Simulation summary

* tetragonal La₆AlSn (space group P4/mmm): PET-OMat-S (machine-learned potential) (remark: without LO-TO splitting) highest optical phonon frequency at Γ 164 cm⁻¹
* cubic barium zirconate (space group Pm3̄m), +1.2% uniaxial strain along [111]: PBEsol (remark: without LO-TO splitting) highest optical phonon frequency at Γ 499 cm⁻¹ [measured: unstrained BaZrO3 (cubic perovskite, Pm-3m): highest zone-centre phonon = 520 cm⁻¹ (ceramic, IR spectroscopy)]